## Ag1 N1 O2 (Imm2), +2.4% uniaxial strain along [100]
PET-MAD-S 1.6+D3(BJ) (machine-learned potential) results
cell volume per atom: 13.2 Å³/atom
lab value: unstrained Ag1 N1 O2 (Imm2): volume 14.10 Å³/atom (diffraction)

## rocksalt CsBr, -4.5% biaxial strain in the (001) plane
PBE+D4 results
strain energy E_s: 23.79 meV atom⁻¹
⟨σ_∥⟩ (tension positive): -1.969 GPa

## Hf1 O6 Pb2 Zr1 (Fm-3m)
RPBE results
remark: doubtful: it includes the strain energy of another functional's geometry
enthalpy of formation: -2.27 eV per atom

## Cd1 Pb1 S1 Te1 (R3m)
PET-OMat-S (machine-learned potential) results
K_0: 47 GPa

## Ge1 S2 (P4_2/nmc)
GW (G₀W₀@PBE) results
theoretical E_g^dir: 2.337 eV

## Al1 O6 Pb2 Ta1 (Pmm2)
mBJ results
remark: doubtful
CBM effective mass: 0.55 m_0

## Pd2SeTe, sheet, on the lattice of Ni2SeTe
optB88-vdW results
remark: doubtful
workfunction: 5.47 eV

## O5 Ta2 (I4/mmm)
GGA-PBE results
crystallographic density D_x: 5.436 g/cm^3
average nearest-neighbor distance: 1.923 Å
lattice parameter along the a axis: 5.295 Å
length of lattice vector c: 9.631 Å
shortest distance between tantalum and a neighbouring atom: 1.900 Å
lab value: O5 Ta2 (phase not stated): density 8.2 g/cm³ (printed as specific gravity)

## Cd1 Se1 Te1 Zn1 (P3m1), +2.25% biaxial strain in the (11-20) plane
GGA-PBE results
strain perpendicular to the (11-20) plane: -1.762 %

## I1 In1, two-dimensional (2D) nanosheet
LDA results
remark: without LO-TO splitting
highest-frequency Γ mode without LO–TO splitting: 110 cm^-1

## Mo3 Pt1 (Pm-3m)
PW91 results
Poisson's ratio (Voigt–Reuss–Hill average): 0.307
polycrystalline longitudinal sound velocity: 5.668 km s⁻¹
shear sound speed (polycrystalline): 2.989 km s⁻¹
Debye temperature Θ_D from the average sound velocity: 398.3 K

## Se1 Te1 Zn2 (P-4m2), +2% uniaxial strain along [110]
Stillinger-Weber (force field) results
cell volume per atom: 25.8 Å³/atom

## InGa2Al2As5 (Imm2)
GGA-PBE results
enthalpy of formation: -0.37 eV per atom

## Ge1 O8 Si1 Sn2 (C2/m)
SevenNet-l3i5 (machine-learned potential) results
minimum optical phonon frequency ω_min at the Γ point (imaginary modes negative): 122.5 cm^-1

## trigonal LiNbO3, -2.4% biaxial strain in the (11-20) plane
PET-MAD-S 1.6 (machine-learned potential) results
cell volume per atom: 10.2 Å³/atom
lab value: unstrained LiNbO3 (R3c): volume 10.62 Å³/atom (293 K, diffraction)

## O3 Sc2 (R-3c), -2% uniaxial strain along [1-100]
r²SCAN results
remark: without LO-TO splitting
highest-frequency Γ mode without LO–TO splitting: 657 cm^-1
lab value: unstrained O3 Sc2 (Ia-3): highest zone-centre phonon 669 cm⁻¹ (powder, Raman)